rhombohedral HgPb₄ (R3̄m, rhombohedral) by r2SCAN+rVV10 => density 11.72 g/cm³, energy above competing phases 10 meV/atom, cohesive energy 2.62 eV/atom, states at Fermi level 0.48 per eV per atom [experiment: Hg0.2Pb0.8 (fcc solid solution, Fm-3m): density 11.8 g/cm³ (X-ray density)]
L12 Pt3Sn (Pm-3m) by DFT-r2SCAN => formation energy -0.4 eV per atom [experiment: formation enthalpy -200 kJ/mol (give or take 0.022, at 298 K, by direct calorimetry)]
2H delafossite copper aluminum oxide(101̄0) slab by PET-MAD => adsorption energy of whole NH3 by a learned potential, which relaxed the structures -0.98 eV
orthorhombic Os₃PtAl₄(111) slab (Pmmm, orthorhombic) by DFT-r2SCAN => surface energy 2.5 J/m²
hexagonal NaNbO₂ (P6₃/mmc, hexagonal) by DFT-HSE06 => calculated least direct gap 2.41 eV, calculated band gap with spin-orbit coupling 2.26 eV
orthorhombic TiNbAs (Pnma, orthorhombic) by DFT-r2SCAN => formation energy -0.8 eV per atom
monoclinic Hf₂FeGe₂ (C2/m, monoclinic) by DFT-r2SCAN => mean energy of a set of vacancies 1.28 eV
hexagonal SrIr₃B₂ (P6/mmm, hexagonal) by DFT-r2SCAN => net magnetic moment 0.0 μB per atom
1T-platinum ditelluride by DFT-r2SCAN => net magnetic moment 0.0 μB per atom
rhombohedral Sb₃Te₂(011̄5) slab (R3̄m, rhombohedral) by DFT-r2SCAN => surface energy 0.2 J/m²
ZrFe3Ge2 (P63/mmc), (10-13) surface by DFT-r2SCAN => work function 4.5 eV
palmierite-type Ba₃Nb₂O₈ by DD-RSH-CAM with spin-orbit coupling => calculated band gap 7.7 eV